DFT-LDA predicts that tetragonal TlS in I4/mcm has a volume of 24.2 A^3/atom. In the lab, it shows a volume of 25.76 Å³/atom (diffraction).
DFT (PBEsol) predicts that GaVC2 in P3m1 (+1.2% biaxial strain in the (0001) plane) (remark: doubtful) has a volume of 11.9 A^3/atom.
DFT (PBE) gives ordered In0.5Ga0.5As0.5Sb0.5 in Pmm2 a volume of 29.8 A^3/atom.
DFT (PBE) gives ordered Hf0.25Zr0.75O2 in I-42m (-3.6% biaxial strain in the (001) plane) a volume of 10.9 A^3/atom.
DFT (PBEsol) gives Ni6SiSe2 in I4mm a volume of 12.6 A^3/atom.
DFT-LDA gives PbGe2C in P3m1 (at 1.5 GPa) a volume of 18.2 A^3/atom.
SevenNet-l3i5 (machine-learned potential) predicts that MnFeGe4 in I422 (-2% biaxial strain in the (100) plane) has a volume of 14.3 A^3/atom.
DFT (PBEsol) gives AgIn2N in P4/mmm a volume of 23.8 A^3/atom.